{"formula": "Sr₂CuO₂Br₂", "sg": "I4/mmm", "xc": "hybrid DFT (HSE06)", "static k value": 7.8}
{"formula": "Heusler-type Mn₃Si", "xc": "DFT (r2SCAN)", "volume per atom [Å3/atom]": 11.2, "measured": "volume 11.71 Å³/atom (diffraction)"}